AgZnBi [C2/m]
functional: GGA-PBEsol
remark: without LO-TO splitting
highest optical phonon frequency at Γ: 164 1/cm

aluminum orthoarsenate [I4_1/amd]
functional: r²SCAN
electron effective mass: 0.35 m_e

ordered Ta0.5Nb0.5Mo4 [Cmmm], ε_biax = +1% in the (001) plane
functional: GGA-PBEsol
remark: doubtful
DOS within ~0.2 eV of EF: 0.499 states/eV per atom

RbCs2SbF6 [R3]
functional: r²SCAN
remark: doubtful: two programs disagree under PBEsol
electron effective mass: 1.51 m_e

Rh2Zn [Fd-3m]
functional: HSE
average volume per atom: 15 Å³ per atom

Sn7GeAs8Se8 [P2], pressure: 1 GPa
functional: PBEsol+D3(BJ)
computed Eg (direct): 1.209 eV

GaAlAg2S2Te2 [P1]
functional: HSE
mh* (harmonic average over directions): 0.360 m_e
mixing energy relative to AgAlSTe and AgGaSTe in the Cc structure: 0.595 meV atom⁻¹

V2CGe [R3m]
functional: GGA-PBEsol
lowest Γ-point phonon frequency excluding acoustic modes (imaginary reported as negative): 146.8 1/cm
phonon-limited basal-plane resistivity at 300 K: 17.70 uOhm cm
phonon-limited resistivity along the c axis at 300 K: 33.12 uOhm cm
e-ph coupling constant: 0.400
average distance an electron travels between collisions at 300 K: 6.080 nm
experiment: V2CGe (P63/mmc): resistivity 36 μΩ cm (300 K), resistivity 21 μΩ cm (295 K)

Nb2TaHfGe2 [I4mm]
functional: HSE
computed energy band gap: 0.0 eV

MnCa2TeO6 [Fm-3m]
functional: r²SCAN
remark: not the ground state; without LO-TO splitting
highest optical phonon frequency at Γ: 747 1/cm

Ni5Ta [F-43m], +2.4% strain applied along the [111] axis
functional: r²SCAN
remark: without LO-TO splitting
highest optical phonon frequency at Γ: 455 1/cm

WCu5Al4 [P4/mmm]
functional: GGA-PBEsol
lowest Γ-point phonon frequency excluding acoustic modes (imaginary reported as negative): 68.88 1/cm

InAlZnSc3 [I4/mmm]
functional: DFT-LDA
remark: doubtful: it includes the strain energy of another functional's geometry
formation energy: -0.5 eV/atom

Ga2Rh3Ca [P6/mmm]
functional: GGA-PBEsol
phonon-limited basal-plane resistivity at 300 K: 75.35 uOhm cm
phonon-limited resistivity along the c axis at 300 K: 8.569 uOhm cm
e-ph coupling constant: 0.985
average distance an electron travels between collisions at 300 K: 7.027 nm

Ti2CO [R3m]
functional: r²SCAN
lattice parameter a: 2.975 angstrom
cell length c: 15.72 angstrom
crystal density: 5.117 g/cm3
average nearest-neighbor distance ⟨dNN⟩: 2.109 angstrom

AlIn2GaO4F4 [Cm]
functional: HSE
Hill shear modulus: 37.34 GPa
Young's modulus (Voigt–Reuss–Hill average): 101.7 GPa
frequency of the highest optical mode at Γ in the computed cell: 757.3 1/cm
ν_VRH: 0.361
polycrystalline P-wave velocity: 5.976 km s⁻¹
transverse sound velocity vt of the polycrystalline aggregate: 2.784 km s⁻¹

Cd3ZnTe3S [Cm]
functional: AM05
formation energy: -0.4 eV/atom

Mn3FeRu2Ni3Ga3 [Imm2]
functional: GGA-PBEsol
bulk modulus B: 210 GPa

AlGa4As3Sb2 [R3m], ε_biax = -2.4% in the (10-10) plane
functional: r²SCAN
remark: without LO-TO splitting
highest optical phonon frequency at Γ: 380 1/cm

ordered Ba0.5Sr0.5F [R-3m]
functional: GGA-PBEsol
C44: 16.68 GPa
ν_VRH: 0.312
polycrystalline P-wave velocity: 3.855 km s⁻¹
transverse sound velocity vt of the polycrystalline aggregate: 2.015 km s⁻¹
θD from elastic constants: 221.8 K

Co2Si [Fm-3m]
functional: r2SCAN+rVV10
average volume per atom: 12 Å³ per atom
experiment: Co2Si (Pnma): volume 10.89 Å³/atom (diffraction)

CaSnO2 [Pmmn]
functional: SevenNet-0 (machine-learned potential)
average volume per atom: 20 Å³ per atom

ordered PbGe0.4Si0.6 [R3m]
functional: GGA-PBEsol
average volume per atom: 28 Å³ per atom

Y4S4TeSe [C2/m]
functional: r²SCAN
computed Eg (direct): 2.366 eV

aluminum orthoniobate [I4_1md], +0.75% [001]/[100] shear strain
functional: HSE
computed energy band gap: 3.8 eV

VTa2CN2 [Cm], lattice parameters set to Ta2NbCN2 values
functional: r²SCAN
remark: doubtful
orientationally averaged unscreened plasma frequency: 3.390 eV

Mo2Al [Fmmm]
functional: BLYP
DOS within ~0.2 eV of EF: 0.659 states/eV per atom
Fermi-surface average of vF: 5.408 10⁵ m/s
orientationally averaged unscreened plasma frequency: 6.072 eV
product of resistivity and electron mean free path, averaged over directions: 8.040 10⁻¹⁶ Ω m²

Zn4La4AsP3 [Imm2]
functional: PET-OMat-S (machine-learned potential)
formation energy: -0.9 eV/atom

Al3Co2Ag [P4/mmm]
functional: r²SCAN
average volume per atom: 13 Å³ per atom

PdMoTiZr [F-43m]
functional: HSE
computed energy band gap: 0.0 eV

Nb2W3Cr4 [P-3m1]
functional: r²SCAN
remark: doubtful
DOS within ~0.2 eV of EF: 0.384 states/eV per atom

RuZr2Ta2 [I4/mmm]
functional: MACE-MPA-0 (machine-learned potential)
bulk modulus B: 122 GPa